First-principles data

| crystal | space group | case | method | volume per atom [Å³ per atom] | experiment |
|---|---|---|---|---|---|
| CaFeH₃ | Pm-3m | - | DFT (LDA) | 8.0 | - |
| TaZrCN | P3m1 | -2.4% axial strain in the [1-100] direction | PET-OMat-S (machine-learned potential) | 11.9 | - |
| ZrSiGe₂ | P3m1 | - | DFT (LDA) | 24.1 | - |
| ordered Zr₀.₂₅Ti₀.₇₅O₂ | Cm | biaxial ε_∥ = +1.5%, (010) plane | DFT-PBEsol | 12.3 | - |
| SnGeSi₂O₈ | Pm | biaxial ε_∥ = -0.75%, (100) plane | DFT-PBEsol | 9.2 | - |
| BiS2 | C2/m | -0.8% uniaxial strain along [100] | MACE-MPA-0+D3(BJ) (machine-learned potential) | 23.1 | - |
| Ir₂CoNi₅Si₈ | Pm | - | MACE-MPA-0 (machine-learned potential) | 12.7 | - |
| ordered Sn₀.₅Ge₀.₁₂₅Si₀.₃₇₅ | Pmm2 | - | DFT-r2SCAN | 27.5 | - |
| V₂As₂P | C2/m | - | DFT-PBE | 15.9 | - |
| LaAu | Cmcm | - | DFT-r2SCAN | 27.7 | - |
| Cd₅S₂Se₂Te | I-4m2 | biaxial ε_∥ = +0.75%, (100) plane | DFT (LDA) | 27.3 | - |
| SiO₂ (silica) | P6₄22 | - | rev-vdW-DF2 | 13.8 | volume 13.23 Å³/atom (diffraction) |
| B₄N₃P | Pmm2 | - | PET-OMAD-S (machine-learned potential) | 7.2 | - |
| CaMgSi (calcium magnesium silicide) | Pnma | biaxial ε_∥ = -2.25%, (001) plane | PET-MAD-S 1.6 (machine-learned potential) | 22.1 | unstrained CaMgSi (Pnma): volume 22.68 Å³/atom (100 K, diffraction) |
| Mg2AsBr | R3m | - | DFT (LDA) | 27.3 | - |
| Sn₄Ge₄SeTe₇ | Cm | biaxial ε_∥ = -0.75%, (100) plane | DFT-r2SCAN | 30.2 | - |
| SrTiO₃ (strontium titanate) | Amm2 | - | CHGNet 0.3.0 (machine-learned potential) | 12.4 | SrTiO3 (Pm-3m): volume 11.91 Å³/atom (diffraction) |
| nevskite (bismuth monoselenide) | - | - | DFT (LDA) | 28.2 | BiSe (Fm-3m): volume 26.87 Å³/atom (diffraction) |
| BiGa₂N₃ | P3m1 | - | DFT (LDA) | 13.7 | - |
| CdZnSSe | Pmc21 | +1.2% uniaxial strain along [010] | DFT-PBEsol | 23.5 | - |
| VO₂ (vanadium dioxide) | Pnma | - | DFT-PBEsol | 15.6 | VO2 (P21/c): volume 9.84 Å³/atom (diffraction) |
| ordered Sb₂Se₁.₅S₁.₅ | Pmn2₁ | biaxial ε_∥ = -0.8%, (010) plane | PET-MAD-S 1.6+D3(BJ) (machine-learned potential) | 26.1 | - |
| Cu₂GaAlSe₄ | I-4 | - | DFT-PBEsol | 21.4 | - |
| I2O5 | P21/c | +3% biaxial strain in the (010) plane | MACE-MPA-0 (machine-learned potential) | 17.6 | - |